{"formula": "NaMn4O8", "sg": "C2/m", "xc": "PBE+U", "maximum atom-resolved spin moment [Bohr magnetons]": 3.880}
{"formula": "NiMn", "sg": "P4/mmm", "case": "-1.5% [001] uniaxial strain", "xc": "GGA-PBEsol", "maximum atom-resolved spin moment [Bohr magnetons]": 2.695, "total energy per atom referenced to zero strain [meV/atom]": 1.357, "longitudinal stress in uniaxial tension (+) or compression (−) [GPa]": -2.793}
{"formula": "V4BiO10", "sg": "C2/m", "xc": "r²SCAN", "maximum atom-resolved spin moment [Bohr magnetons]": 1.050}
{"formula": "spinel CdCr2Se4", "sg": "Fd-3m", "case": "+1% uniaxial strain along [111]", "xc": "WC", "maximum atom-resolved spin moment [Bohr magnetons]": 3.248}
{"formula": "MnFe2Al", "sg": "I4/mmm", "xc": "GGA-PBE", "maximum atom-resolved spin moment [Bohr magnetons]": 2.110}
{"formula": "CuIn2GeO6", "sg": "P-6m2", "xc": "DFT-LDA", "maximum atom-resolved spin moment [Bohr magnetons]": 0.592}
{"formula": "FeI2", "case": "two-dimensional structure", "xc": "HSE", "maximum atom-resolved spin moment [Bohr magnetons]": 3.551}
{"formula": "CrPS4", "sg": "C2/m", "case": "ferromagnetically ordered", "experimental value": "CrPS4 (C2/m): ordered moment 2.8 μB (for Cr, give or take 0.1, at 3 K, by neutron diffraction, on a powder)", "xc": "r²SCAN", "maximum atom-resolved spin moment [Bohr magnetons]": 2.971}
{"formula": "rutile NiF2", "sg": "P4_2/mnm", "case": "+2.4% biaxial strain in (001), no Poisson relaxation", "experimental value": "unstrained NiF2 (rutile, P42/mnm): ordered moment 2 μB (for Ni)", "xc": "LAK", "maximum atom-resolved spin moment [Bohr magnetons]": 1.765}
{"formula": "MnI2", "case": "sheet", "xc": "LDA+U", "maximum atom-resolved spin moment [Bohr magnetons]": 4.554}
{"formula": "ilmenite NiTiO3", "sg": "R-3", "case": "+2.4% [1-100] uniaxial strain", "experimental value": "unstrained NiTiO3 (trigonal, R-3): ordered moment 2.2 μB (for Ni, 4.2 K)", "xc": "PBE+U", "maximum atom-resolved spin moment [Bohr magnetons]": 1.746}
{"formula": "Ni4ZnO5", "sg": "Immm", "case": "+3% biaxial strain in (001), no Poisson relaxation", "xc": "GGA-PBE", "maximum atom-resolved spin moment [Bohr magnetons]": 1.587, "total energy per atom referenced to zero strain [meV/atom]": 18.92, "⟨σ∥⟩ (tension positive) [GPa]": 10.46}
{"formula": "V12AsP6", "sg": "P-6", "xc": "GGA-PBE", "maximum atom-resolved spin moment [Bohr magnetons]": 0.000}
{"formula": "Li2MnCl4", "sg": "Cmmm", "case": "on the lattice of Li2CoCl4", "xc": "GGA-PBE", "maximum atom-resolved spin moment [Bohr magnetons]": 4.747}
{"formula": "W2ReS3Se3", "case": "two-dimensional structure", "xc": "GGA-PBE", "maximum atom-resolved spin moment [Bohr magnetons]": 0.484}
{"formula": "Ta10NiGa7", "sg": "P-31m", "xc": "GGA-PBE", "maximum atom-resolved spin moment [Bohr magnetons]": 0.000}